First-principles data

crystal, symmetry, case, functional, remark, result, experimental value
Al₃P₂As, "Pmm2, orthorhombic", [001]–[100] shear strain: +1.2%, PBEsol, -, theoretical band gap 1.15 eV, -
CuCo₇, "P4/mmm, tetragonal", -, LDA, -, total magnetic moment per atom 1.38 Bohr magnetons per atom, -
NbCl₂Br₂, "Cm, monoclinic", at 6 gigapascals, PET-OMat-S+D3(BJ) (machine-learned potential), -, volume 22.2 Å^3/atom, -
TiMoN2, P4/mmm, on the lattice of TiNbN2, WC, doubtful, average band velocity magnitude at E_F 5.172 10⁵ m/s, -
Pb2Si3C5, P3m1, -, PBE, -, theoretical band gap 0.27 eV, -
ZrAgZnC₂, "I4̄m2, tetragonal", at 6 gigapascals, PBEsol, -, "near-Fermi-level density of states (DOS, window half-width ≈ 0.2 eV) 0.422 states/eV per atom", -
PbSiCl₆, "P312, trigonal", -, MACE-MPA-0+D3(BJ) (machine-learned potential), -, formation energy -1.24 eV per atom, -
ordered Ge₀.₂Si₀.₈, "Cm, monoclinic", "(100) biaxial strain, ε_∥ = +1%, ε_⊥ = 0", PBE0@PBE, -, theoretical band gap 1.67 eV, "Ge0.2Si0.8 (alloy, amorphous): optical gap = 1.62 eV (film, hydrogenated (a-Si1-xGex:H), glow discharge)"
FeBN₂, "P6̄m2, hexagonal", -, LDA, -, formation energy -0.19 eV per atom, -
Ga₃P₂As, "Imm2, orthorhombic", cell parameters taken from In₃P₂As, GFN1-xTB (tight binding), -, incompressibility 28 GPa, -
scandium tantalate, "C2/c, monoclinic", -, PBE, -, mass per unit volume 7.093 g cm⁻³; mean NN distance 1.950 Å; lattice parameter a 6.800 Å; b 10.77 Å; c-axis lattice parameter 4.957 Å; angle β between the conventional lattice vectors a and c 131.6 deg, -
In₃P₂As, "Cm, monoclinic", -2% equibiaxial strain in (001), HSE06@PBE, -, theoretical E_g (direct) 0.965 eV, -
InGaAl₂P₄, "Cm, monoclinic", -, r2SCAN, doubtful, electron effective mass m* 0.35 m_e, -
LiLaGeP2, Pmmm, on the lattice of LiLaSnP2, r2SCAN, -, "near-Fermi-level density of states (DOS, window half-width ≈ 0.2 eV) 0.296 states/eV per atom", -
ordered Hf₀.₅Ti₀.₅O₂, "Pc, monoclinic", "(010) biaxial strain, ε_∥ = -1.5%, ε_⊥ = 0", PET-OMat-S (machine-learned potential), -, energy relative to the unstrained structure 8.207 meV per atom; mean biaxial stress (tension positive) -8.268 GPa, -
delta-tungsten mononitride, "P6̄m2, hexagonal", +0.75% uniaxial deformation along [112̄0], PBE, without LO-TO splitting, ω_max(Γ) 461 cm-1, -
KLaMoO₄, "P4/nmm, tetragonal", -, PBEsol, -, theoretical band gap 0.00 eV, -
SnSi₅, "P3̄m1, trigonal", cell parameters taken from GeSi₅, PBE, -, "near-Fermi-level density of states (DOS, window half-width ≈ 0.4 eV) 0.105 states/eV per atom", -
PdF2-type magnesium fluoride, -, -, PET-MAD-S 1.6 (machine-learned potential), -, formation energy -3.80 eV per atom, MgF2 (P42/mnm): formation enthalpy = -1123.4 kJ/mol (298 K)
In₂GaPAs₂, "Imm2, orthorhombic", +1% equibiaxial strain in (100), MACE-MPA-0 (machine-learned potential), without LO-TO splitting, ω_max(Γ) 303 cm-1, -
"tetragonal silver(I,III) oxide", -, +1.5% equibiaxial strain in (100), PBEsol, -, c-axis lattice parameter 9.372 Å; mass per unit volume 7.742 g cm⁻³; mean NN distance 2.043 Å; d_min(O–first shell) 2.025 Å; distance from O to its farthest first-shell neighbor 2.092 Å; out-of-plane strain ε_⊥ for the (100) orientation -2.019 %, "unstrained AgO (P21/c): density = 7.44 g/cm³ (293 K); unstrained AgO (I41/a): a = 6.833, c = 9.122 Å (diffraction)"
ordered Sc₀.₅In₀.₅N, "R3̄m, rhombohedral", -, WC, -, theoretical band gap 0.97 eV, -
GaN, P-6m2, -, AM05, -, volume 9.9 Å^3/atom, GaN (P63mc): volume = 11.52 Å³/atom (diffraction)
Tl₂Ga₂S₃Se, "P3m1, trigonal", -, PBE+D3, -, theoretical band gap 0.00 eV, -